We ran GGA-PBEsol on Mo2GeSi3 in P4/nmm and found that its V/N is 13.6 Å^3/atom.
When tetragonal HfTiZr6Pd4 in I4mm is calculated with r²SCAN, the V/N is 19.4 Å^3/atom.
We ran r²SCAN on tetragonal Al2Pd3Zn in P4/mmm and found that its V/N is 14.1 Å^3/atom.
When monoclinic La2AgGa3 in Cm is calculated with GGA-PBEsol, the V/N is 22.3 Å^3/atom.
When trigonal CsZnBiF6 in P312 is calculated with AM05, the V/N is 21.3 Å^3/atom.
We ran HSE on SrNiLiGa in R3m and found that its V/N is 21.0 Å^3/atom.
We ran SevenNet-l3i5 (machine-learned potential) on RhPt2Sn2 in P-3m1 and found that its V/N is 19.7 Å^3/atom.
We ran r²SCAN on rhombohedral SrCa3Zn6Ga2 in R3m and found that its V/N is 20.3 Å^3/atom.
When monoclinic NbAs2 (niobium diarsenide) in C2/m (under biaxial strain of +0.5% in the (001) plane) is calculated with PET-OMat-S+D3(BJ) (machine-learned potential), the V/N is 17.9 Å^3/atom. As measured, unstrained NbAs2 (C2/m) has a volume of 18.01 Å³/atom (295 K, diffraction).
We ran BLYP on trigonal MgZn3Te4 in P3m1 and found that its V/N is 33.0 Å^3/atom.
When zincblende cadmium selenide in F-43m (under biaxial strain of +1% in the (110) plane) is calculated with r²SCAN, the V/N is 29.2 Å^3/atom. Experiment gives unstrained CdSe (P63mc) a volume of 28.05 Å³/atom (diffraction).
We ran rev-vdW-DF2 on L12 Ni3Sn in Pm-3m and found that its V/N is 12.8 Å^3/atom. In experiments on it, the volume is 13.03 Å³/atom (diffraction).
When AuAg2 in C2/m is calculated with HISS, the V/N is 17.6 Å^3/atom.
We ran PET-OMAD-S (machine-learned potential) on tetragonal AuInSn in P42/mmc and found that its V/N is 24.0 Å^3/atom.
When orthorhombic TiMo2TaSi4 in Pmm2 (-1.5% [010] uniaxial strain) is calculated with PET-OMAD-S (machine-learned potential), the V/N is 14.6 Å^3/atom.
When orthorhombic NiYSe in Amm2 is calculated with r²SCAN+rVV10, the V/N is 17.9 Å^3/atom.
We ran TM on PdGa in P213 and found that its V/N is 14.6 Å^3/atom. In the lab, it shows a volume of 14.68 Å³/atom (295 K, diffraction).
We ran HSE on cubic Ca2C in Fm-3m and found that its V/N is 20.5 Å^3/atom.
When wolframite-type nickel molybdate is calculated with MACE-MPA-0+D3(BJ) (machine-learned potential) (remark: not the ground state), the V/N is 10.9 Å^3/atom.
When tetragonal RuAl (ruthenium aluminide) in P4mm is calculated with r²SCAN, the V/N is 13.5 Å^3/atom. In experiments on RuAl (Pm-3m), the volume is 13.39 Å³/atom (diffraction).
We ran r²SCAN on monoclinic CsRbLi2SnSe4 in P2 and found that its V/N is 31.2 Å^3/atom.
When cubic Sr2ScNbO6 in Fm-3m is calculated with r²SCAN, the V/N is 13.3 Å^3/atom.
We ran r²SCAN on orthorhombic CoCuAl2 in Cmme and found that its V/N is 12.1 Å^3/atom.
We ran mBEEF on Cu2CdSiS2Se2 in Fmm2 (at 0.5 GPa) and found that its V/N is 20.8 Å^3/atom.
We ran rVV10 on monoclinic Sc3AsS2Se4 in Cm (+1.5% [010] uniaxial strain) and found that its V/N is 23.6 Å^3/atom.
When MgCd5Te6 in C222 is calculated with HSE, the V/N is 35.1 Å^3/atom.
We ran MACE-MPA-0 (machine-learned potential) on trigonal RuCo2Ag in P3m1 and found that its V/N is 13.5 Å^3/atom.
We ran MACE-MPA-0 (machine-learned potential) on cubic ZnY2O4 in Fd-3m and found that its V/N is 14.7 Å^3/atom.
When tetragonal HfSiO4 (hafnium silicate) in I41/amd (+1% [001] uniaxial strain) is calculated with GGA-PBEsol, the V/N is 10.7 Å^3/atom. Measurements on unstrained HfSiO4 (I41/amd) find a volume of 10.73 Å³/atom (diffraction).
When MnP-type nickel monosilicide (under biaxial strain of -1% in the (100) plane) is calculated with MS-PBEl, the V/N is 11.7 Å^3/atom. In experiments on unstrained NiSi (Pnma), the volume is 12.15 Å³/atom (diffraction).
When tetragonal In5GaP6 in P-4m2 is calculated with GGA-PBEsol, the V/N is 24.5 Å^3/atom.
When hexagonal SnGe in P63mc is calculated with SCAN, the V/N is 28.8 Å^3/atom.